Calculated properties

When PbSi₂S (space group Cm, monoclinic) is calculated with DFT-LDA, the bulk modulus is 23 GPa.

We ran PET-OMat-S (machine-learned potential) on CoAl3 (space group P4/mmm) and found that its volume is 14.2 Å³ per atom.

When InGa₄AsSb₄ (space group R3m, rhombohedral) (ε_biax = +1% in the (112̄0) plane, all other strains zero) is calculated with PET-MAD-S 1.6 (machine-learned potential), the energy relative to the unstrained cell is 2.073 meV/atom and the mean in-plane stress, positive in tension is 1.135 GPa.

We ran Stillinger-Weber (force field) on HgS (space group P6₃mc, hexagonal) (biaxial ε∥ = +1.5%, (0001) plane) and found that its energy relative to the unstrained cell is 3.868 meV/atom and its mean in-plane stress, positive in tension is 1.625 GPa.

We ran DFT-LDA on ZrTi₂PdSi₄ (space group Pmmm, orthorhombic) and found that its formation energy is -0.57 eV per atom.

We ran r2SCAN meta-GGA on Mn6O7F5 (space group Cm) and found that its largest spin moment on one atom is 3.810 μB.

We ran DFT-LDA on bcc Fe (space group Im3̄m, cubic) and found that its net magnetic moment is 2.11 μB per atom. In the lab, Fe (Im-3m) shows a saturation moment per atom of 2.216 μB (extrapolated to 0 K).

When Ti₇NbN₈ (space group C2/m, monoclinic) (-2% axial strain in the [100] direction) is calculated with DFT (PBEsol), the calculated band gap is 0.00 eV.

We ran PET-OMat-S (machine-learned potential) on Ti₂MoWFe₈ (space group P3m1, trigonal) (remark: without LO-TO splitting) and found that its highest zone-center phonon frequency is 373 cm⁻¹.

We ran DFT (PBE) on FePtPdNi (space group Pmmm, orthorhombic) (ε_biax = -3.6% in the (010) plane, all other strains zero) and found that its mean distance to the nearest neighbour is 2.572 Å, its shortest distance from Pd to its first shell of neighbours is 2.572 Å and its longest distance from Pd to its first shell of neighbours is 2.679 Å.

When CdZnTe₂ (space group P4̄m2, tetragonal) (biaxial ε∥ = +2.4%, (110) plane) is calculated with GW (G0W0 from PBE), the calculated smallest direct gap is 1.450 eV.

We ran DFT-LDA on TiMoCN (space group P3m1) (-1.2% biaxial strain in the (10-10) plane) and found that its density of states within about 0.2 eV of the Fermi level is 0.353 states/eV per atom.

When InBi (space group Pm3̄m, cubic) is calculated with r2SCAN meta-GGA, the density of states within about 0.2 eV of the Fermi level is 0.567 states/eV per atom, the mean Fermi velocity is 11.80 10⁵ m/s and the energy relative to the F-43m structure is 194.3 meV/atom.

When InGa2Al2Sb5 (space group Cm) (+2.4% biaxial strain in the (010) plane) is calculated with DFT (PBE), the lattice constant a is 15.13 Å, the lattice constant b is 4.405 Å, the lattice constant c is 11.18 Å, the density is 4.697 g/cm³, the mean distance to the nearest neighbour is 2.737 Å and the shortest distance from Ga to its first shell of neighbours is 2.718 Å.

We ran PBE+D3(BJ) on NbMoS2Se2 (space group P-6m2) (+3% biaxial strain in the (0001) plane) and found that its lattice constant a is 3.391 Å, its lattice constant c is 12.08 Å, its density is 5.672 g/cm³, its mean distance to the nearest neighbour is 2.518 Å, its shortest distance from S to its first shell of neighbours is 2.486 Å and its longest distance from S to its first shell of neighbours is 2.486 Å.

When Si₃GeP₄SeO (space group P1, triclinic) is calculated with DFT (PBEsol), the formation energy is -0.44 eV per atom.

When VReS₃Se (space group P3m1, trigonal) is calculated with PBE+D3(BJ), the density is 6.598 g/cm³, the mean distance to the nearest neighbour is 2.385 Å, the lattice constant a is 3.206 Å, the lattice constant c is 11.66 Å and the mean distance from the V site to its 6 nearest neighbours is 2.405 Å.

We ran DFT (PBE) on Ga₂AlNAs₂ (space group P3m1, trigonal) (biaxial ε∥ = +1.5%, (0001) plane) and found that its lattice constant a is 3.861 Å, its lattice constant c is 9.230 Å, its density is 4.601 g/cm³, its mean distance to the nearest neighbour is 2.219 Å, its shortest distance from As to its first shell of neighbours is 2.415 Å and its longest distance from As to its first shell of neighbours is 2.474 Å.

When Mn₂AsBr (space group P3m1, trigonal) is calculated with TPSS, the net magnetic moment is 0.00 μB per atom.

When hexagonal CdSe is calculated with DFT (PBE), the calculated smallest direct gap is 0.655 eV. In the lab, it shows a band gap of 1.7 eV (bulk).

We ran PET-MAD-S 1.6 (machine-learned potential) on MgCd2PAs (space group P3m1) and found that its elastic constant C44 is 18.90 GPa.

We ran DFT (PBEsol) on ZrO₂ (space group Pca2₁, orthorhombic) (biaxial ε∥ = +1%, (100) plane) (remark: doubtful) and found that its mean electron effective mass is 1.72 electron masses.

We ran DFT (PBE) on HfTaNb₂Si₄ (space group Pmmm, orthorhombic) and found that its density of states within about 0.2 eV of the Fermi level is 0.465 states/eV per atom.

We ran revTPSS on CoPt (space group Pm-3m) and found that its net magnetic moment is 1.18 μB per atom. When CoPt (tetragonal, P4/mmm) is measured, the saturation moment per atom is 1.18 μB (low temperature).

We ran DFT-LDA on alpha-cristobalite GaPO₄ and found that its mean electron effective mass is 0.55 electron masses.

When orthorhombic YNiO₃ is calculated with r2SCAN meta-GGA, the largest spin moment on one atom is 0.961 μB. Experiment gives YNiO3 (monoclinic distorted perovskite, insulating state, P21/c) an ordered moment of 0.7 μB (powder, for Ni).

When HfCoPt₂Si₄ (space group Pm, monoclinic) is calculated with DFT (PBE), the density of states within about 0.2 eV of the Fermi level is 0.423 states/eV per atom.

We ran DFT (PBE) on PdTe2 (space group Pa-3) and found that its density is 8.037 g/cm³, its mean distance to the nearest neighbour is 2.765 Å, its lattice constant a is 6.686 Å and its mean distance from the Te site to its 4 nearest neighbours is 2.819 Å. When PdTe2 (CdI2 type, P-3m1) is measured, the density is 8.29 g/cm³ (polycrystal).

We ran DFT-LDA on MnCl₂ (space group P3̄m1, trigonal) (remark: not the ground state) and found that its largest spin moment on one atom is 4.448 μB and its energy relative to the R-3m structure is -1.04 meV/atom.

We ran rev-vdW-DF2 on orthorhombic GeS and found that its volume is 20.8 Å³ per atom. When it is measured, the volume is 20.48 Å³/atom (diffraction).

We ran Stillinger-Weber (force field) on a two-dimensional (2D) nanosheet of WMoS₄ (uniaxial ε = -0.75% along the shortest lattice translation) and found that its energy relative to the unstrained cell is 0.546 meV/atom and its uniaxial stress, positive in tension is -0.832 N/m.

When Ba₂TiSnO₆ (space group P4/mmm, tetragonal) is calculated with r2SCAN+rVV10, the calculated band gap is 2.17 eV.